First-principles data

PBE run on Hg1 Nb6 Sn1 (Pm-3) finished: cell volume per atom = 18.7 A^3/atom
r2SCAN+rVV10 run on boron nitride (P-6m2), C-on-N substitution (C_N) (site 1 of 2), x_C = 7.14% finished: a-axis length = 2.516 angstrom, lattice constant c = 6.440 angstrom, average bond length at the dopant site (3 nearest neighbors) = 1.511 angstrom, relative change in volume per atom = 0.997 %
WC run on SnSi2Ge3 (I-4m2), Ga substituting for Si, under +1% of biaxial strain in the (001) plane, 10% Ga finished: computed HOMO-LUMO gap = 0.000 eV
SevenNet-0 (machine-learned potential) run on ZnGa2O4 (I41/amd), Au substituting for Zn, 1 in 4 finished: ΔE_sub = 4.20 eV
vdW-DF-C09 run on CsBaI3 (Pnma) (remark: doubtful: the result may have an error that comes from the set-up or the analysis) finished: conduction-band effective mass = 0.65 mₑ
optB88-vdW run on Ag3In (C2/m), (100) surface, 5.0 Å film finished: vacuum work function = 4.45 eV
PW91 run on tetragonal rutile stannic oxide(001) surface, 6.4 Å thick film (remark: doubtful: it includes the strain energy of another functional's geometry) finished: surface energy per unit area = 1.65 J/m²
PBEsol run on ordered Si2.5Ge0.5C2 (I-4m2), P-on-C substitution (P_C) (site 1 of 2), x_P = 12.5% finished: density of states N(E) averaged over approximately EF ± 0.4 eV = 0.171 states/eV per atom
r2SCAN run on Sr2TiSnO6 (I4/m), (100) surface, 8.4 Å film finished: surface energy per unit area = 1.28 J/m²
PET-OMAD-S (machine-learned potential) run on wurtzite gallium(III) arsenide (P63mc) finished: cell volume per atom = 22.7 A^3/atom [experiment: GaAs (F-43m): volume = 22.59 Å³/atom (diffraction)]
optB88-vdW run on ordered Sn0.25Si0.25Ge0.5(11-20) surface (P3m1), H-terminated 8.2 Å slab finished: E_vac − E_CBM = 3.49 eV
PBEsol run on AgInTe2 (R3m), (11-20) surface, 7.0 Å film finished: IP = 5.01 eV